Calculated properties

GW (G₀W₀@r2SCAN) run on SrLi2Se2 (I4_1/amd, tetragonal) finished: calculated Eg^dir = 4.053 eV
r2SCAN+D3(BJ) run on C4H6 (C2/m, monoclinic), ε_biax = -0.75% in the (001) plane finished: calculated Eg^dir = 5.324 eV
RS-DDH run on Cd2InSbO6 (R3, rhombohedral), fixed Mg2InSbO6 cell finished: calculated Eg^dir = 3.762 eV
DFT-HSE06 run on CaSnN2 (Pmmn, orthorhombic), fixed CaTiN2 cell finished: calculated Eg^dir = 2.184 eV [measured: unstrained CaSnN2 (R-3m): band gap 2.3 eV (UV-vis diffuse reflectance)]
r2SCAN0 run on ordered Mg0.125Cd0.875Te (I-42m, tetragonal) finished: calculated Eg^dir = 2.546 eV
SCAN0 run on Co4P4Se3S (R3), +3% biaxial strain in the (11-20) plane finished: calculated Eg^dir = 2.955 eV
DFT-HSE06 run on CdAl2SiO6 (R3, rhombohedral) finished: calculated Eg^dir = 5.469 eV
DFT-HSE06 run on GaAl4BP6 (Cm), +2% uniaxial strain along [010] finished: calculated Eg^dir = 1.846 eV, directional harmonic mean hole mass ⟨1/mh*⟩⁻¹ = 0.410 mₑ
DD-r2SCANH run on AlCl3 (P21/c), at 8 GPa finished: calculated Eg^dir = 6.851 eV
DFT-PBEsol run on BaYLiTe3 (P2_1/m, monoclinic) finished: calculated Eg^dir = 0.744 eV
DFT (LDA) run on Mn6Te5S (R3, rhombohedral), +1.6% uniaxial deformation along [11-20] (remark: doubtful: the gap is so narrow that the bands may be crossed or inverted) finished: calculated Eg^dir = 0.366 eV
HSE06+D3 run on ordered W0.25Mo0.75Se2 (P-6m2, hexagonal), ε_biax = -1% in the (0001) plane finished: calculated Eg^dir = 1.957 eV, directional harmonic mean hole mass ⟨1/mh*⟩⁻¹ = 1.006 mₑ, E_strain = 3.307 meV/atom, avg. in-plane stress (+ = tension) = -2.527 GPa
DFT-HSE06 run on NaScAs2O7 (C2, monoclinic), ε_biax = -1% in the (001) plane finished: calculated Eg^dir = 5.882 eV, E_strain = 1.296 meV/atom, avg. in-plane stress (+ = tension) = -1.357 GPa
HSEsol run on cobalt arsenide sulfide (Pmn2_1, orthorhombic), relaxed from P21 finished: calculated Eg^dir = 1.714 eV
DFT-HSE06 run on SrGeTe2 (P4/mmm, tetragonal), fixed CaGeTe2 cell finished: calculated Eg^dir = 1.148 eV
DFT-HSE06 run on Fr2Sb3 (Fmmm, orthorhombic) finished: calculated Eg^dir = 0.688 eV